{"formula": "ZnCo3Nb8", "sg": "C222", "xc": "DFT-PBE", "largest local magnetic moment (spin contribution) [Bohr magnetons]": 0.000}
{"formula": "Mn20Ni3C6", "sg": "R3m", "xc": "DFT-PBE", "largest local magnetic moment (spin contribution) [Bohr magnetons]": 2.920}
{"formula": "NiBe3KF9", "sg": "P-6c2", "xc": "DFT-r2SCAN", "largest local magnetic moment (spin contribution) [Bohr magnetons]": 1.790}
{"formula": "CrAgCs2Cl6", "sg": "P-3m1", "case": "uniaxially strained by +1% along [11-20]", "xc": "DFT-HSE06", "largest local magnetic moment (spin contribution) [Bohr magnetons]": 3.014}
{"formula": "Cr2Y2BaO7", "sg": "C2/m", "xc": "PBE+U", "largest local magnetic moment (spin contribution) [Bohr magnetons]": 2.880}
{"formula": "Mn2Mg2SeTe3", "sg": "P3m1", "xc": "WC", "remark": "not the ground state", "largest local magnetic moment (spin contribution) [Bohr magnetons]": 4.545}
{"formula": "VPbOF4", "sg": "Fdd2", "xc": "PBE+U", "largest local magnetic moment (spin contribution) [Bohr magnetons]": 1.050}
{"formula": "AgCrSe2", "sg": "R3m", "case": "-0.5% biaxial strain in the (0001) plane", "xc": "DFT-PBE", "largest local magnetic moment (spin contribution) [Bohr magnetons]": 2.823, "strain energy E_s [meV atom⁻¹]": 0.297, "average of the two in-plane principal stresses (tension taken as positive) [GPa]": -0.444, "measured": "unstrained AgCrSe2 (layered R3m, ordered Ag): ordered moment = 2.58 μB (for Cr, 1.5 K, neutron powder diffraction)"}
{"formula": "Cs2VO3", "sg": "Cmcm", "xc": "PBE+U", "largest local magnetic moment (spin contribution) [Bohr magnetons]": 1.070}
{"formula": "MgCr2O4", "sg": "Fd-3m", "xc": "DFT-PBE", "remark": "not the ground state", "largest local magnetic moment (spin contribution) [Bohr magnetons]": 2.454, "measured": "ordered moment = 2.63 μB (for Cr, 4.2 K)"}
{"formula": "RuTiSr2O6", "sg": "P4/mmm", "case": "under 1.5 GPa pressure", "xc": "DFT-HSE06", "largest local magnetic moment (spin contribution) [Bohr magnetons]": 1.433}
{"formula": "V2TiMn2O8", "sg": "P2_1/c", "xc": "DFT-r2SCAN", "largest local magnetic moment (spin contribution) [Bohr magnetons]": 4.400}
{"formula": "Co4YC4", "sg": "P4_2/nmc", "xc": "DFT-PBE", "largest local magnetic moment (spin contribution) [Bohr magnetons]": 0.000}
{"formula": "Ga2MnS4", "sg": "I-4", "case": "FM", "xc": "DFT-PBE", "largest local magnetic moment (spin contribution) [Bohr magnetons]": 4.269}
{"formula": "Cu2P2O7", "sg": "C2", "case": "same cell size and shape as Cu2V2O7", "xc": "DFT-PBE", "largest local magnetic moment (spin contribution) [Bohr magnetons]": 0.579}
{"formula": "Bi3AlSr2Eu", "sg": "Cmce", "xc": "PBE+U", "largest local magnetic moment (spin contribution) [Bohr magnetons]": 6.750}
{"formula": "FeNaO2", "sg": "P4_12_12", "case": "initialized in the P212121 phase", "xc": "DFT-PBEsol", "remark": "not the ground state", "largest local magnetic moment (spin contribution) [Bohr magnetons]": 3.585, "total energy with respect to the P41212 structure [meV atom⁻¹]": 0.00, "measured": "FeNaO2 (β, Pna21): ordered moment = 4.2 μB (for Fe, 290 K)"}
{"formula": "B-type Gd2O3", "xc": "DFT-r2SCAN", "largest local magnetic moment (spin contribution) [Bohr magnetons]": 6.754}
{"formula": "CsNa2NiF5", "sg": "P4/mbm", "xc": "PBE+U", "largest local magnetic moment (spin contribution) [Bohr magnetons]": 1.780}
{"formula": "SnCoNa2O4", "sg": "C2/m", "case": "+1% isotropic strain within the (001) plane", "xc": "DFT-r2SCAN", "largest local magnetic moment (spin contribution) [Bohr magnetons]": 2.575, "strain energy E_s [meV atom⁻¹]": 1.492, "average of the two in-plane principal stresses (tension taken as positive) [GPa]": 2.099}
{"formula": "Ti2YLaO6", "sg": "P3m1", "case": "same cell size and shape as LaYSc2O6", "xc": "DFT-PBEsol", "largest local magnetic moment (spin contribution) [Bohr magnetons]": 0.902}
{"formula": "Ru2Gd", "sg": "Fd-3m", "xc": "DFT-PBEsol", "remark": "not the ground state", "largest local magnetic moment (spin contribution) [Bohr magnetons]": 6.792}
{"formula": "SnFeAs2O8", "sg": "C2/m", "xc": "DFT-r2SCAN", "largest local magnetic moment (spin contribution) [Bohr magnetons]": 3.670}
{"formula": "siderite (FeCO3)", "xc": "DFT-PBEsol", "largest local magnetic moment (spin contribution) [Bohr magnetons]": 3.587, "measured": "ordered moment = 5 μB (calcite type, for Fe, neutron diffraction)"}